Within HSE06, a Se_Ge center in chalcopyrite cadmium germanium diphosphide [I-42d] (1 out of 8) is found to have a calculated maximum bandgap in the neighbourhood of the Fermi energy of 0.895 eV and a calculated highest occupied to lowest unoccupied eigenvalue gap of 0.895 eV. As measured, undoped CdGeP2 (I-42d) has a band gap of 1.8 eV. A Hf_i× center in Ba2HfZrO6 [Fm-3m] (supercell size: 40 atoms) was studied in HSEsol (remark: doubtful: the moment doesn't fit the electron count, so bands are partly filled on this k-mesh), where its calculated maximum bandgap in the neighbourhood of the Fermi energy equals 2.877 eV, its calculated highest occupied to lowest unoccupied eigenvalue gap equals 0.000 eV, its net magnetic moment of the simulation cell (spin only) equals 1.501 μB and its largest local magnetic moment (spin contribution) equals 0.757 μB. A Co_Bi center in zircon-type bismuth vanadium tetraoxide (with 12.5% cobalt) was studied in HSE06, where its calculated maximum bandgap in the neighbourhood of the Fermi energy equals 2.406 eV, its calculated highest occupied to lowest unoccupied eigenvalue gap equals 2.406 eV, its net magnetic moment of the simulation cell (spin only) equals 4 μB and its largest local magnetic moment (spin contribution) equals 3.146 μB. Within DD-r2SCANH, a neutral Mg vacancy (site 1 of 2) in Mg2HgZn2S5 [Cm] (30-atom cell) (remark: doubtful: the moment doesn't fit the electron count, so bands are partly filled on this k-mesh) is found to have a calculated maximum bandgap in the neighbourhood of the Fermi energy of 2.183 eV, a calculated highest occupied to lowest unoccupied eigenvalue gap of 0.000 eV, a net magnetic moment of the simulation cell (spin only) of 1 μB and a largest local magnetic moment (spin contribution) of 0.421 μB. A nanosheet of AgBSe2 was studied in HSE06, where its calculated maximum bandgap in the neighbourhood of the Fermi energy equals 2.432 eV and its calculated highest occupied to lowest unoccupied eigenvalue gap equals 2.432 eV. Within HSE06, a neutral Nb-on-Te antisite in Rb3NbSe3Te [R3m] (32-atom cell) is found to have a calculated maximum bandgap in the neighbourhood of the Fermi energy of 1.460 eV, a calculated highest occupied to lowest unoccupied eigenvalue gap of 1.460 eV, a net magnetic moment of the simulation cell (spin only) of 5 μB and a largest local magnetic moment (spin contribution) of 2.771 μB. Within DD-r2SCANH, Cu2CrGaO4 [C2/m] is found to have a calculated maximum bandgap in the neighbourhood of the Fermi energy of 2.888 eV, a calculated highest occupied to lowest unoccupied eigenvalue gap of 2.888 eV and a largest local magnetic moment (spin contribution) of 2.603 μB. Experiment gives CuGa0.5Cr0.5O2 (alloy, rhombohedral delafossite, R-3m) a band gap of 2.79 eV (film, 300 K, UV-Vis transmittance). Within r2SCAN0, h-gallium monotelluride is found to have a calculated maximum bandgap in the neighbourhood of the Fermi energy of 1.692 eV and a calculated highest occupied to lowest unoccupied eigenvalue gap of 1.692 eV. In the lab, GaTe (P63/mmc) shows a smallest direct gap of 1.45 eV (film, optical transmission). A Cl_As center in B3 aluminium arsenide (1 out of 27) was studied in M08-SO, where its calculated maximum bandgap in the neighbourhood of the Fermi energy equals 2.386 eV. When undoped AlAs (F-43m) is measured, the band gap is 2.16 eV (approximate). Within HSE06, NaAuO2 (sodium aurate) [Cmcm] is found to have a calculated maximum bandgap in the neighbourhood of the Fermi energy of 2.806 eV and a calculated highest occupied to lowest unoccupied eigenvalue gap of 2.806 eV. A Pb_In center in YScInN3 [Pmmn] (1 out of 8) was studied in HSE06, where its calculated maximum bandgap in the neighbourhood of the Fermi energy equals 1.315 eV and its calculated highest occupied to lowest unoccupied eigenvalue gap equals 0.000 eV. A Te_Se center (next to 2 Pd and 1 Sn) in PdSnSe4 [C2/m] (1 out of 24) was studied in CAM-B3LYP, where its calculated maximum bandgap in the neighbourhood of the Fermi energy equals 2.342 eV and its calculated highest occupied to lowest unoccupied eigenvalue gap equals 2.342 eV. A V_As× center in CuIn2AsTe2 [I-4m2] (supercell size: 30 atoms) was studied in HSE06, where its calculated maximum bandgap in the neighbourhood of the Fermi energy equals 0.547 eV and its calculated highest occupied to lowest unoccupied eigenvalue gap equals 0.000 eV. W substituting for Si in SiN2 [Pa-3] (1 in 16) was studied in DD-PBE0, where its calculated maximum bandgap in the neighbourhood of the Fermi energy equals 2.220 eV, its calculated highest occupied to lowest unoccupied eigenvalue gap equals 1.948 eV, its net magnetic moment of the simulation cell (spin only) equals 2 μB and its largest local magnetic moment (spin contribution) equals 1.546 μB. Within HSE06, an I_Te center (next to 3 Ca and 3 Sr) in SrCa2Te3 [P-3m1] (1 out of 12) is found to have a calculated maximum bandgap in the neighbourhood of the Fermi energy of 2.330 eV and a calculated highest occupied to lowest unoccupied eigenvalue gap of 0.000 eV. Within WC, Sn2Ge4SeTe5 [P1] is found to have a calculated maximum bandgap in the neighbourhood of the Fermi energy of 0.241 eV and a calculated highest occupied to lowest unoccupied eigenvalue gap of 0.241 eV. Within SCAN0, a Sb_Bi center in orthorhombic bismuth metasilicate [Cmc2_1] (1 out of 8) is found to have a calculated maximum bandgap in the neighbourhood of the Fermi energy of 4.706 eV and a calculated highest occupied to lowest unoccupied eigenvalue gap of 4.706 eV. Within LDA, a N_i× center in Sc2InAl3N6 [P-3m1] (supercell size: 48 atoms) is found to have a calculated maximum bandgap in the neighbourhood of the Fermi energy of 0.837 eV and a calculated highest occupied to lowest unoccupied eigenvalue gap of 0.000 eV. Within HSE06, a Ti_Bi center in Bi2Si3O9 [P6_3/m] (1 out of 4) is found to have a calculated maximum bandgap in the neighbourhood of the Fermi energy of 3.388 eV, a calculated highest occupied to lowest unoccupied eigenvalue gap of 3.388 eV, a net magnetic moment of the simulation cell (spin only) of 1 μB and a largest local magnetic moment (spin contribution) of 0.867 μB. Within r2SCAN, a V_Si× center (site 5 of 5) in Ti3Si5C8 [Pm] (supercell size: 32 atoms) (remark: doubtful: the cell, or its vacuum, may be too small for this result) is found to have a calculated maximum bandgap in the neighbourhood of the Fermi energy of 0.832 eV and a calculated highest occupied to lowest unoccupied eigenvalue gap of 0.832 eV. Within r2SCAN+D3(BJ)-ATM, a V_O× center (site 3 of 4) in Lu2Si2O7 (lutetium disilicate) [P2_1/c] (supercell size: 44 atoms) is found to have a calculated maximum bandgap in the neighbourhood of the Fermi energy of 3.527 eV and a calculated highest occupied to lowest unoccupied eigenvalue gap of 3.527 eV. In experiments on undoped Lu2Si2O7 (C2/m), the optical gap is 7.15 eV (10 K, exciton peak in synchrotron VUV luminescence excitation). Within DSH, a Pb_Ge center (site 3 of 3) in BaSi2-type barium digermanide (1 out of 32) is found to have a calculated maximum bandgap in the neighbourhood of the Fermi energy of 1.050 eV and a calculated highest occupied to lowest unoccupied eigenvalue gap of 1.050 eV. Experiment gives undoped BaGe2 (orthorhombic, Pnma) a band gap of 1.0 eV. ZrSSe [P63mc] was studied in HSE06+D3(BJ), where its calculated maximum bandgap in the neighbourhood of the Fermi energy equals 1.433 eV and its calculated highest occupied to lowest unoccupied eigenvalue gap equals 1.433 eV. As measured, ZrSSe (P-3m1) has a band gap of 1.46 eV (single crystal, n-type, approximate). A Si_Sb center in Ca3NSb [P6_3/mmc] (1 out of 6) was studied in r2SCAN, where its calculated maximum bandgap in the neighbourhood of the Fermi energy equals 0.850 eV and its calculated highest occupied to lowest unoccupied eigenvalue gap equals 0.000 eV. Within HSE06, Sn substituting for Sb (site 2 of 3) in Al6AsSb5 [C2] (1 in 20) is found to have a calculated maximum bandgap in the neighbourhood of the Fermi energy of 1.412 eV and a calculated highest occupied to lowest unoccupied eigenvalue gap of 0.000 eV. Within v2-sregTM, a Rb_Cs center in Cs2PtSSe [Imm2] (with 6.25% rubidium) is found to have a calculated maximum bandgap in the neighbourhood of the Fermi energy of 1.212 eV and a calculated highest occupied to lowest unoccupied eigenvalue gap of 1.212 eV. Within DD-PBE0, a neutral O vacancy (site 1 of 4) in Cd3Sn3WO12 [R3] (38-atom cell) is found to have a calculated maximum bandgap in the neighbourhood of the Fermi energy of 2.840 eV and a calculated highest occupied to lowest unoccupied eigenvalue gap of 2.840 eV. A Sn_Al center (next to 1 As and 3 P) in In2Al3P2As3 [Cm] (1 out of 15) was studied in HSE06, where its calculated maximum bandgap in the neighbourhood of the Fermi energy equals 1.643 eV and its calculated highest occupied to lowest unoccupied eigenvalue gap equals 0.000 eV. S substituting for O (site 2 of 3) in Cd3ZnO4 [Pmn21] (1 in 16) was studied in HSE06, where its calculated maximum bandgap in the neighbourhood of the Fermi energy equals 1.268 eV and its calculated highest occupied to lowest unoccupied eigenvalue gap equals 1.268 eV. In the lab, undoped Cd3ZnO4 (alloy, Fm-3m) shows an optical gap of 2.8 eV. A V_S× center in In2Ga2S3Se3 [R3] (supercell size: 40 atoms) was studied in HSE06, where its calculated maximum bandgap in the neighbourhood of the Fermi energy equals 0.377 eV and its calculated highest occupied to lowest unoccupied eigenvalue gap equals 0.377 eV. Within HSE06, an Al_Mg center in Mg2C3 (dimagnesium tricarbide) [C2/m] (1 out of 24) is found to have a calculated maximum bandgap in the neighbourhood of the Fermi energy of 1.855 eV and a calculated highest occupied to lowest unoccupied eigenvalue gap of 0.000 eV. Within HSE06, a neutral F interstitial in Fr2NiF6 [Fm-3m] (36-atom cell) (remark: doubtful) is found to have a calculated maximum bandgap in the neighbourhood of the Fermi energy of 2.220 eV.